ordered Mg0.25Zn0.75O in Amm2, orthorhombic by GGA-PBEsol -> calculated E_g^dir 1.261 eV; vs experiment: Mg0.25Zn0.75O (alloy, P63mc): band gap 3.83 eV (film, optical absorption)
monoclinic Cu2GeS3 in Cc, +1.6% uniaxial strain along [001], other dimensions held by r2SCAN meta-GGA -> lowest q = 0 optical phonon frequency ν_opt (minus sign if imaginary) 69.21 1/cm
SrCuO2 in P4/mmm, on the lattice of CaCuO2 by OFR2 -> electronic DOS in a window of about ±0.2 eV centered on the Fermi energy 0.171 states/eV per atom, average Fermi velocity 6.886 10⁵ m/s, largest atomic spin magnetic moment 0.000 μB
NiIn4 in Pm-3m by PET-OMat-S (machine-learned potential) -> Hill-averaged shear modulus G_H 16.39 GPa, Young's modulus (Voigt–Reuss–Hill average) 44.24 GPa, elastic constant C11 103.2 GPa, elastic constant C12 21.89 GPa, elastic constant C44 7.96 GPa, ν_H 0.349